Simulation summary

Within PBEsol, a Pb_{Ga} center (6-fold site) in GaAlO3 (No. 8) (1/6 substitution) is found to have a lattice parameter a of 12.22 Å, a lattice parameter b of 3.040 Å, a lattice constant c of 5.807 Å, an average distance from the impurity site to the 6 nearest atoms of 2.284 Å and a relative change in volume per atom of 4.687 %.
TaSi5C6 (No. 156) was studied in PBE, where its lattice parameter a equals 3.135 Å and its lattice constant c equals 15.71 Å.
CoNi2O3 (No. 164) was studied in PBEsol, where its lattice parameter a equals 2.872 Å, its lattice constant c equals 7.378 Å, its crystallographic density Dx equals 7.068 g/cm^3, its mean distance to the closest neighbouring atom equals 2.060 Å and its shortest interatomic distance equals 2.049 Å.
Within PBE+D3(BJ), an O_{Cl} center in ZrPCl (No. 156) ((0001)-oriented, in-plane biaxial strain of +2.4%, 1 of 9 sites doped) is found to have a lattice parameter a of 3.744 Å, a lattice constant c of 5.816 Å, an average distance from the impurity site to the 3 nearest atoms of 2.119 Å and a relative change in volume per atom of -0.873 %.
A Te_{Cl} center in antiperovskite lithium oxychloride (1/8 substitution) was studied in PBEsol, where its lattice parameter a equals 3.880 Å, its average distance from the impurity site to the 12 nearest atoms equals 2.784 Å and its relative change in volume per atom equals 3.089 %.
Within PBE+D3(BJ), a Bi_{Se} center (next to 3 Nb) in WNbS2Se2 (No. 156) (dopant: Bi, 12.5%) is found to have a lattice parameter a of 3.249 Å, a lattice constant c of 12.84 Å, an average distance from the impurity site to the 3 nearest atoms of 3.022 Å and a relative change in volume per atom of 1.520 %.
In the lab, CaRuO3 (Pnma) shows a = 5.533, b = 7.663, c = 5.357 Å (powder X-ray diffraction, on the paper's own axes). orthorhombic perovskite calcium ruthenium trioxide was studied in PBEsol, where its lattice parameter a equals 5.535 Å, its lattice parameter b equals 7.591 Å, its lattice constant c equals 5.277 Å, its crystallographic density Dx equals 5.665 g/cm^3, its mean distance to the closest neighbouring atom equals 2.037 Å and its shortest interatomic distance equals 1.974 Å.
A Sn_{Bi} center in orthorhombic BiSbSe3 (No. 62) (dopant: Sn, 25%) was studied in r2SCAN+D3(BJ), where its lattice parameter a equals 12.08 Å, its lattice parameter b equals 4.026 Å, its lattice constant c equals 11.40 Å, its average distance from the impurity site to the 7 nearest atoms equals 3.027 Å and its relative change in volume per atom equals -0.638 %.
Within r2SCAN, S substituting for As in Sb3AsSe3 (R3m) (1 in 4) is found to have a lattice parameter a of 10.97 Å, a lattice constant c of 6.732 Å, an average distance from the impurity site to the 3 nearest atoms of 2.329 Å and a relative change in volume per atom of -1.321 %.
Within PBEsol, Ge3STe2 (No. 8) is found to have a lattice parameter a of 7.202 Å, a lattice parameter b of 4.042 Å and a lattice constant c of 9.785 Å.
Within PBE, LuFeAlO4 (Cm) is found to have a lattice parameter a of 5.797 Å, a lattice parameter b of 3.346 Å, a lattice constant c of 8.707 Å, a crystallographic density Dx of 6.490 g/cm^3, a mean distance to the closest neighbouring atom of 1.955 Å and a mean interatomic distance between aluminum and its 5 nearest neighbouring atoms of 1.902 Å.
Within PBE, a Sn_{Ga} center in YGa2 (No. 191) (dopant: Sn, 6.25%) is found to have a lattice parameter a of 4.263 Å, a lattice constant c of 4.115 Å, an average distance from the impurity site to the 3 nearest atoms of 2.584 Å and a relative change in volume per atom of 1.495 %.
A Zn_{Cu} center in half-Heusler MgCuSb (1/8 substitution) was studied in PBEsol, where its lattice parameter a equals 6.205 Å, its average distance from the impurity site to the 8 nearest atoms equals 2.754 Å and its relative change in volume per atom equals 1.925 %.
Within PBEsol, a sheet of SnSSe is found to have a lattice parameter a of 3.723 Å, a lattice parameter b of 19.30 Å and a thickness excluding van der Waals radii of 3.285 Å.
ordered In0.5Ga0.5Se (No. 160) was studied in PBE+D3(BJ), where its lattice parameter a equals 3.896 Å, its lattice constant c equals 24.38 Å, its crystallographic density Dx equals 5.323 g/cm^3, its mean distance to the closest neighbouring atom equals 2.571 Å and its average interlayer distance d equals 8.127 Å.
Within PBEsol, a Bi_{Ge} center in ordered MgSn0.5Ge0.5O3 (No. 146) (1/4 substitution) is found to have a lattice parameter a of 5.206 Å, a lattice constant c of 14.00 Å, an average distance from the impurity site to the 6 nearest atoms of 2.212 Å and a relative change in volume per atom of 4.031 %.
Within r2SCAN, a Ge_{Al} center in ordered Ga0.5Al0.5P0.5As0.5 (No. 160) (1/7 substitution) is found to have a lattice parameter a of 3.934 Å, a lattice constant c of 19.39 Å, an average distance from the impurity site to the 4 nearest atoms of 2.435 Å and a relative change in volume per atom of 0.422 %.
A Cl_{S} center (site 2 of 5) in Ti3S5Se (No. 156) (1/20 substitution) was studied in PBE+D3(BJ), where its lattice parameter a equals 3.380 Å, its lattice constant c equals 16.92 Å, its average distance from the impurity site to the 3 nearest atoms equals 2.512 Å and its relative change in volume per atom equals 1.010 %.
Ta2NbCN2 (Amm2) was studied in r2SCAN, where its lattice parameter a equals 2.920 Å, its lattice parameter b equals 9.201 Å, its lattice constant c equals 5.211 Å, its crystallographic density Dx equals 11.74 g/cm^3, its mean distance to the closest neighbouring atom equals 2.099 Å and its shortest interatomic distance equals 2.052 Å.
As substituting for Te (site 8 of 8) in W3MoTe8 (Pm) (1 in 16) was studied in PBE+D3(BJ), where its lattice parameter a equals 6.286 Å, its lattice parameter b equals 3.480 Å, its lattice constant c equals 13.31 Å, its average distance from the impurity site to the 3 nearest atoms equals 2.602 Å and its relative change in volume per atom equals -1.724 %.
As measured, LiYGa4 (P-6m2) has a = 4.317, c = 6.872 Å (diffraction). Within PBE, LiYGa4 (No. 187) is found to have a lattice parameter a of 4.365 Å, a lattice constant c of 6.901 Å, a crystallographic density Dx of 5.465 g/cm^3, a mean distance to the closest neighbouring atom of 2.692 Å and a shortest interatomic distance of 2.590 Å.
A Pb_{Ga} center (next to 1 As and 3 P) in Ga2AlP2As (No. 156) (1/8 substitution) was studied in LDA, where its lattice parameter a equals 3.916 Å, its lattice constant c equals 9.628 Å, its average distance from the impurity site to the 4 nearest atoms equals 2.657 Å and its relative change in volume per atom equals 3.550 %.
ordered Sc0.5In0.5N (No. 156) was studied in PBEsol, where its lattice parameter a equals 3.239 Å and its lattice constant c equals 15.64 Å.
Within r2SCAN, a S_{As} center in Al3P2As (No. 44) (dopant: S, 11.1%) is found to have a lattice parameter a of 3.901 Å, a lattice parameter b of 11.71 Å, a lattice constant c of 5.538 Å, an average distance from the impurity site to the 4 nearest atoms of 2.456 Å and a relative change in volume per atom of -0.733 %.
A Ge_{Si} center in Zr3Si3N8 (No. 146) (1/6 substitution) was studied in PBE, where its lattice parameter a equals 9.844 Å, its lattice constant c equals 6.349 Å, its average distance from the impurity site to the 4 nearest atoms equals 1.947 Å and its relative change in volume per atom equals -1.243 %.
Within r2SCAN, Sr3P4 (Cc) is found to have a lattice parameter a of 5.860 Å, a lattice parameter b of 17.43 Å and a lattice constant c of 7.741 Å.
ordered Zr0.25Hf0.75O2 (No. 10) was studied in r2SCAN, where its lattice parameter a equals 4.845 Å, its lattice parameter b equals 3.229 Å and its lattice constant c equals 9.694 Å.
Experimentally, Li2MnO3 (C2/m) has a = 4.937, b = 8.532, c = 5.03 Å (diffraction, on the paper's own axes). layered Li2MnO3 (No. 12) was studied in LDA, where its lattice parameter a equals 4.833 Å, its lattice parameter b equals 8.356 Å and its lattice constant c equals 4.905 Å.
In experiments on Sn (I41/amd), a = 5.82, c = 3.16 Å (white tin (tetragonal)) and the density is 7298 kg/m³ (β, white, 298 K). β-Sn (I41/amd) was studied in PBE, where its lattice parameter a equals 5.936 Å, its lattice constant c equals 3.199 Å, its crystallographic density Dx equals 6.995 g/cm^3, its mean distance to the closest neighbouring atom equals 3.074 Å and its mean interatomic distance between tin and its 6 nearest neighbouring atoms equals 3.116 Å.
Sc2SnO5 (No. 63) was studied in PBEsol, where its lattice parameter a equals 3.924 Å, its lattice parameter b equals 10.41 Å, its lattice constant c equals 10.43 Å, its crystallographic density Dx equals 4.502 g/cm^3, its mean distance to the closest neighbouring atom equals 2.027 Å and its shortest interatomic distance equals 1.995 Å.
Experimentally, SiO2 (P6422) has a = 5, c = 5.46 Å (β-quartz) and a density of 2.53 g/cm³ (β-quartz, high-temperature form). SiO2 (P6422) was studied in PBEsol, where its lattice parameter a equals 5.086 Å, its lattice constant c equals 5.566 Å, its crystallographic density Dx equals 2.400 g/cm^3, its mean distance to the closest neighbouring atom equals 1.617 Å and its mean interatomic distance between silicon and its 4 nearest neighbouring atoms equals 1.617 Å.
Within PBE+D3(BJ), a Cl_{Se} center (site 5 of 5) in ordered NbS0.75Se1.25 (No. 156) (1/15 substitution) is found to have a lattice parameter a of 3.371 Å, a lattice constant c of 23.96 Å, an average distance from the impurity site to the 3 nearest atoms of 2.536 Å and a relative change in volume per atom of 0.210 %.